DFT results

We ran PBEsol on KRbCs<sub>2</sub>S<sub>2</sub> in P-4m2 and found that its static dielectric constant is 7.1.

We ran PET-MAD-S 1.6 (machine-learned potential) on Mg<sub>2</sub>NaCsSbAs in Imm2 and found that its polycrystalline shear wave velocity is 1.863 km s⁻¹ and its Θ<sub>D</sub> (elastic) is 195.1 K.

When L1₂-ordered AgPt<sub>3</sub> (uniaxially strained by +0.8% along [001]) is calculated with LDA, the minimum optical phonon frequency ω<sub>min</sub> at the Γ point (imaginary modes negative) is 124.5 cm-1.

We ran PET-OMat-S (machine-learned potential) on Sn<sub>2</sub>Pt<sub>3</sub>S<sub>2</sub> in R-3m (remark: doubtful: the cell is unstable against strain in DFT) and found that its B<sub>0</sub> is 73 GPa.

When antiperovskite AlTi<sub>3</sub>C (under uniaxial strain of +2.25% in the [110] direction, other dimensions fixed) is calculated with HSEsol, the electronic density of states near the Fermi level (within about 0.2 eV) is 0.437 states/eV per atom, the E<sub>strain</sub> is 7.038 meV/atom and the longitudinal stress in uniaxial tension (+) or compression (−) is 6.911 GPa.

We ran r2SCAN on Cu<sub>4</sub>Cr in C2/m and found that its atomic volume is 11.4 A^3/atom.

We ran HSE06 on Zn<sub>4</sub>FeMn in P4/mmm and found that its B<sub>0</sub> is 89 GPa.

We ran HISS on Ti3MoIr2 in Cmmm (-1% biaxial strain in the (001) plane) and found that its calculated energy gap is 0.00 eV.

When Al<sub>2</sub>In<sub>2</sub>P<sub>3</sub>Sb in Amm2 is calculated with LDA, the atomic volume is 24.3 A^3/atom.

We ran HSE06+D3(BJ) on As<sub>2</sub>SO in P-1 (remark: doubtful: it includes the strain energy of another functional's geometry) and found that its ΔH<sub>mix</sub> relative to AsS (C2/m) and AsO (C2/m) is 30.96 meV/atom.

When LuNbO<sub>4</sub> (lutetium niobate) in P4/nbm is calculated with MACE-MPA-0+D3(BJ) (machine-learned potential), the atomic volume is 11.7 A^3/atom.

When Mg3GeN in Pm-3m is calculated with HSE06, the atomic volume is 15.3 A^3/atom.

We ran PET-OMAD-S (machine-learned potential) on Al<sub>5</sub>InAs<sub>6</sub> in R3 and found that its B<sub>0</sub> is 65 GPa.

We ran vdW-DF on LuHBrI in P6<sub>3</sub>mc and found that its minimum optical phonon frequency ω<sub>min</sub> at the Γ point (imaginary modes negative) is 13.96 cm-1.

When GaIn<sub>3</sub>P<sub>3</sub>As in Cm ((001) in-plane biaxial strain of +1.2%) is calculated with r²SCAN+D4, the calculated energy gap is 0.67 eV.

We ran r²SCAN0 on CsLi<sub>2</sub>Cl<sub>3</sub> in Immm (with the lattice vectors of Li<sub>2</sub>TlCl<sub>3</sub>) and found that its calculated smallest direct gap is 8.013 eV.

When Li<sub>6</sub>S<sub>2</sub>Se in I4/mmm ((001) in-plane biaxial strain of -0.75%) is calculated with r2SCAN, the E<sub>strain</sub> is 0.526 meV/atom and the avg. in-plane stress (+ = tension) is -0.703 GPa.

When Sr2Mg3O5 in Immm is calculated with HSE06, the heat of formation is -2.62 eV/atom.

When Mg2Cd3Se5 in I-4m2 (+1% biaxial strain in the (001) plane) is calculated with PET-OMat-S+D3(BJ) (machine-learned potential), the atomic volume is 27.6 A^3/atom.

We ran PET-OMat-S (machine-learned potential) on Ti<sub>7</sub>Ge in Pm-3 and found that its elastic stiffness constant C<sub>11</sub> is 139.4 GPa, its elastic stiffness constant C<sub>12</sub> is 85.57 GPa and its elastic stiffness constant C<sub>44</sub> is -1.74 GPa.

When Ta<sub>2</sub>CN in P3m1 ((0001) in-plane biaxial strain of -1%) is calculated with PBEsol (remark: without LO-TO splitting), the highest Γ-point phonon frequency is 700 cm-1.

When Sn<sub>2</sub>GeSi in R3m is calculated with r2SCAN, the unit-cell edge length a is 4.292 Å, the c is 42.27 Å, the crystallographic density D<sub>x</sub> is 4.995 g/cm3 and the nearest-neighbor distance averaged over all atoms is 2.579 Å.

When TiZrSe<sub>4</sub> in P2/m ((100) in-plane biaxial strain of +3%) is calculated with HSE06+D3(BJ), the atomic volume is 23.1 A^3/atom. Experimentally, unstrained TiZrSe4 (P2/m) has a volume of 23.13 Å³/atom (diffraction).

We ran MS-B86bl on FeSb<sub>2</sub> (iron diantimonide) in I4/mcm and found that its calculated energy gap is 0.00 eV. Measurements on FeSb2 (Pnnm) find a band gap of 0.03 eV (single crystal, thermally activated resistivity).